Calculated properties

hybrid DFT (HSE06) run on In2AlP2Sb(010) slab (Imm2), film 8.6 angstroms in thickness finished: electron affinity = 3.76 eV
rev-vdW-DF2 run on PbSnS3, sheet (remark: doubtful) finished: electron affinity = 6.62 eV
DFT (PBE) run on NaLiSiH6(110) slab (F-43m), film 5.0 angstroms in thickness finished: electron affinity = 2.74 eV
DFT (r2SCAN) run on LaY2LuO6(11-20) slab (P3m1), film 3.7 angstroms in thickness finished: electron affinity = 1.39 eV
PBE0@PBE run on BiSbSeTe2 (R3m), isolated sheet, layer count 3 (remark: doubtful) finished: electron affinity = 4.21 eV
DFT (PBEsol) run on wurtzite GaAs (P63mc), (11-20) surface, 8.0 Å film finished: electron affinity = 3.84 eV [experiment: GaAs (F-43m): electron affinity = 4.07 eV (p-type)]
r2SCAN+D4 run on rock-salt RbBr(110) slab (Fm-3m), film 7.4 angstroms in thickness finished: electron affinity = 1.27 eV
DFT (PBEsol) run on chalcopyrite AgInSe2 (I-42d), (110) surface, 8.6 Å film finished: electron affinity = 4.56 eV
HSEsol run on CdGeAs2, (110) slab, approximately 8 Å thick, indexed in the ordered unit cell, with Bi on the outermost As sites finished: electron affinity = 3.98 eV
DFT (PBE) run on YSc5N6 (C2/m), (100) surface, 9.7 Å film finished: electron affinity = 2.97 eV
DFT (r2SCAN) run on MgCdS2 (R3m), (11-20) surface, 6.1 Å film finished: electron affinity = 3.43 eV
DFT (r2SCAN) run on beta-Cu2P2O7(110) slab, film 10.4 angstroms in thickness finished: electron affinity = 6.25 eV
HSE06@PBE run on K2Se3(110) slab (Cmc21), film 6.0 angstroms in thickness finished: electron affinity = 2.47 eV
DFT (PBEsol) run on In2AlAs3 (Cc), (010) surface, 12.8 Å film finished: electron affinity = 4.09 eV
hybrid DFT (HSE06) run on Pb3CdS4 (R-3m), (11-20) surface, 8.2 Å film finished: electron affinity = 3.07 eV
BLYP run on GeS(11-20) slab (R3m), film 11.3 angstroms in thickness finished: electron affinity = 3.70 eV [experiment: GeS (Pnma): electron affinity = 4.11 eV (photoemission ionisation energy minus band gap)]
PBE+D3(BJ) run on 3R-MoS2 (R3m), isolated sheet, layer count 3 (remark: doubtful) finished: electron affinity = 4.31 eV [experiment: MoS2 (P63/mmc): electron affinity = 4 eV]
DFT (PBE) run on NaAuO2(100) slab (C2/m), film 8.9 angstroms in thickness finished: electron affinity = 4.60 eV
TPSS run on SnSb2Te4 (R-3m), isolated sheet, layer count 1 finished: electron affinity = 4.21 eV
PBEsol+D3 run on MgCdAsCl(11-20) slab (P3m1), film 4.4 angstroms in thickness finished: electron affinity = 3.97 eV
DFT-LDA run on KNaTe(001) slab (Pnma), film 4.6 angstroms in thickness finished: electron affinity = 1.56 eV
PBE0@PBE run on Ga4AlAs5(100) slab (I-4), film 18.2 angstroms in thickness finished: electron affinity = 3.10 eV
DFT (PBEsol) run on wurtzite InAs (P63mc), (11-20) surface, 8.6 Å film finished: electron affinity = 4.04 eV [experiment: InAs (F-43m): electron affinity = 4.9 eV]
rSCAN run on fluorite-type PbF2(111) slab, film 13.8 angstroms in thickness finished: electron affinity = 2.34 eV